compound	space group	method	remark	ΔEf [eV/atom]	experiment
SrCd2Sb2	P-3m1	PBEsol	-	-0.50	-
Ru6CoIr	Pm-3	PBEsol	-	0.39	-
MgPbZn4Te6	P3m1	PET-OMat-S+D3(BJ) (machine-learned potential)	-	-0.38	-
IrIn4	Im-3m	MS-B86bl	-	-0.01	-
TiRh4Zn2Ge	P4/mmm	AM05	doubtful: it includes the strain energy of another functional's geometry	-0.68	-
Co6Cu2FeNi	Amm2	PET-OMat-S (machine-learned potential)	-	0.04	-
AgAuZnSiSe4	I-4	PET-MAD-S 1.6 (machine-learned potential)	-	-0.36	-
PdNi6Cu3Sn2	P-3m1	PBEsol	-	-0.10	-
Ni3P	P6322	r2SCAN	-	-0.15	Ni3P (I-4): formation enthalpy -192 kJ/mol (give or take 0.021, interpolated from the trend with composition, by direct drop calorimetry)
CrMn2Pd	Fm-3m	vdW-DF-C09	doubtful: it includes the strain energy of another functional's geometry	0.15	-
ZnNbF6	Fm-3m	r2SCAN	-	-2.93	-
Co2Au2InSb	P-6m2	PBEsol	-	0.15	-
TaMo3Se7Te	P3m1	HSE06+D3(BJ)	doubtful: it includes the strain energy of another functional's geometry	-0.71	-
PtAu	Cmmm	mBEEF	-	0.05	-
YClAt2	R3m	PBEsol	doubtful: it includes the strain energy of another functional's geometry	-1.57	-
TiNbAlC	P-6m2	WC	doubtful: it includes the strain energy of another functional's geometry	-0.68	-
LaMn7O12	Im-3	PBEsol	-	-1.96	-
CaPdSn6	P4/mmm	AM05	-	-0.24	-
Zr3TiSb2As2	P-6m2	r2SCAN	-	-1.07	-
Pt3S5Se	R3	rev-vdW-DF2	-	-0.46	-
SrMgZnSi2	I-4	SCAN+rVV10	doubtful: it includes the strain energy of another functional's geometry	-0.34	-
Sn2PbCdS4	Cmmm	vdW-DF-cx	-	-0.74	-
NaHfPO5	C2/c	LDA	doubtful: it includes the strain energy of another functional's geometry	-3.11	-
CrRh2	Cm	MACE-MPA-0 (machine-learned potential)	-	-0.05	-
InB2P2Sb	P3m1	PBEsol	-	0.23	-
Ti3ZrO	Pm-3m	rMS-RPBEl	-	-1.00	-
SrAuTeF	P4/nmm	mBEEF	-	-2.03	-
stibnite Sb2S3	Pnma	PBEsol+D3	doubtful: it includes the strain energy of another functional's geometry	-0.46	formation enthalpy -151.4 kJ/mol (stibnite, 298.15 K)
Cu2HfSSe2	C2/m	PBEsol	-	-0.80	-
Na2BrI	Imma	MS0	-	-1.61	-
Nb2MoIr	P4/mmm	LDA	-	-0.28	-
TiPtRu2Si4	Pm	r2SCAN	-	-0.62	-